DFT results

formula  symmetry  case  method  remark  result  experiment
Sr3ZrHf2O9  P4/mmm  -3% biaxial strain in the (001) plane  DFT-r2SCAN  -  calculated smallest valence-to-conduction band gap at the same k-point 4.313 eV  -
ordered InP0.4As0.6  R3m  -  PET-OMat-S (machine-learned potential)  without LO-TO splitting  highest optical phonon frequency at Γ 302 cm⁻¹  -
ordered Hg0.5Mg0.5Te  R3m  -  r2SCAN+D3(BJ)-ATM+SOC  -  cell volume per atom 33.9 A^3/atom  -
A15 Nb3Rh  -  -  DFT-PBE  -  mean density of states in a window of roughly ±0.2 eV centred on EF 0.778 states/eV per atom  -
GeSi2N4  Pm  at 10 GPa  DFT-PBE  -  lowest zone-centre optic mode frequency (negative when imaginary) 120.8 cm⁻¹; ε∞ (isotropic average) 4.464  -
GeSc2SeTe3  R3m  -  rev-vdW-DF2  -  theoretical density 5.284 g cm⁻³; avg. NN distance rNN 2.789 Å; cell length a 4.020 Å; unit-cell parameter c 42.05 Å; average distance from the Sc site to its 6 nearest neighbors 2.876 Å  -
ZrWAl6  C2/m  -  SevenNet-l3i5 (machine-learned potential)  -  lowest zone-centre optic mode frequency (negative when imaginary) 95.85 cm⁻¹  -
TlSbO2  P4mm  -0.75% biaxial strain in the (001) plane  DFT-PBE  -  calculated smallest valence-to-conduction band gap at the same k-point 1.583 eV  -
C15 ZrCo2  Fd-3m  spins ferromagnetic  DFT-PBE  -  cell length a 6.891 Å; theoretical density 8.487 g cm⁻³; avg. NN distance rNN 2.577 Å  ZrCo2 (Fd-3m): density = 8.46 g/cm³; ZrCo2 (C15, Fd-3m): a = 6.95 Å
Ru3O4  Fd-3m  -  DFT-r2SCAN  -  calculated band gap 0.00 eV  -
Ru6CN2  P312  -  DFT (LDA)  -  calculated band gap 0.00 eV  -
YSc  P-6m2  +2.4% biaxial strain in the (0001) plane  PET-MAD-S 1.6 (machine-learned potential)  without LO-TO splitting  highest optical phonon frequency at Γ 171 cm⁻¹  -
S  P3221  at 4.5 GPa  revPBE+D3  -  calculated band gap 0.99 eV  S (Fddd) at ambient pressure: band gap = 2.65 eV (298 K)
SrSnS3  Pnma  +4.5% uniaxial strain along [100]  MACE-MPA-0 (machine-learned potential)  -  cell volume per atom 23.9 A^3/atom  -
CdI2-type SnSe2  -  +1.5% uniaxial strain along [1-100], other dimensions held  DFT (LDA)  -  strain energy 1.949 meV per atom; σ (uniaxial, tension positive) 1.657 GPa  -
Hf2PtNiGe2  P-4m2  -  r2SCAN0  -  calculated band gap 1.31 eV  -
NaCd  Pmmn  -  DFT-PBEsol  -  distance from Na to its farthest first-shell neighbor 3.466 Å  -
IF3  Cmc21  -  DFT (LDA)  doubtful  reciprocal of the direction-averaged inverse hole effective mass 1.276 mₑ  -
B31 NiSi  -  -  DFT-PBE  -  cell volume per atom 12.3 A^3/atom  volume = 12.15 Å³/atom (diffraction)
Tl3AsSe3  R3m  +1% biaxial strain in the (10-10) plane  WC  -  CBM effective mass 0.29 mₑ  -
CdSnBr6  -  atomically thin sheet  PBE+D3(BJ)  doubtful  CBM effective mass 2.41 mₑ  -
SrCN2  R-3m  -  DFT-PBEsol  -  cell volume per atom 10.2 A^3/atom  -
MgZnO2  P3m1  -2% biaxial strain in the (0001) plane  DFT-PBE  -  cell length a 3.234 Å; unit-cell parameter c 5.308 Å; theoretical density 4.203 g cm⁻³; avg. NN distance rNN 1.980 Å; minimum first-shell coordination distance d_min of Mg 1.966 Å; distance from Mg to its farthest first-shell neighbor 1.992 Å  -
Ta8N5  P4/mmm  -  DFT-PBE  -  mean density of states in a window of roughly ±0.4 eV centred on EF 0.523 states/eV per atom  -